First-principles data

Cs2MoOI5 (I4mm) by DFT-HSE06 (remark: not the ground state) → largest single-site spin moment (m_max) 0.473 μ_B
AgIn2PSe2 (I-4m2) by DFT-r2SCAN → electron effective mass 0.05 m0
silver aluminum sulfide (R-3m) by vdW-DF2 → volume per atom 21.3 A^3/atom; vs experimental value: AgAlS2 (P3m1): volume = 18.14 Å³/atom (diffraction)
Al3Ca2InO8 (Pm) by rMS-RPBEl → CaAl2O4–CaIn2O4 mixing energy (P21/m endmembers as reference) 50.16 meV atom⁻¹
Co2TeY2 (P-6m2) by DFT-r2SCAN (remark: doubtful) → G_H 39.91 GPa, polycrystalline Young's modulus (Hill) 103.1 GPa, elastic stiffness coefficient c11 131.6 GPa, elastic stiffness coefficient c12 59.33 GPa, elastic stiffness coefficient c13 54.21 GPa, elastic stiffness coefficient c33 145.7 GPa
SrCaBr2 (R-3m) by vdW-DF2 → softest optical mode frequency at q = 0 (negative if unstable) 36.62 cm^-1
Ta3W2Mo (Cmm2) by HISS → density of states within about 0.2 eV of the Fermi energy 0.598 states/eV per atom
Cl4In2Mg (C2/m) by DFT-r2SCAN → direction-averaged hole mass m_h (harmonic mean) 1.144 m0, maximum phonon frequency at Γ (simulation cell) 291.9 cm^-1
O4PtTe (I-4) by SCAN → electron effective mass 0.63 m0
BiBr6Li2Tl (R-3) by DFT-PBEsol → Debye temperature derived from elastic moduli 133.4 K
Ag2YInI6 (R3) by DFT-r2SCAN → electron effective mass 0.59 m0
CoFe2Ni2Pt (P4mm), (110) biaxial strain, ε = -1.6% by DFT-r2SCAN (remark: without LO-TO splitting) → ω_max(Γ) 288 cm^-1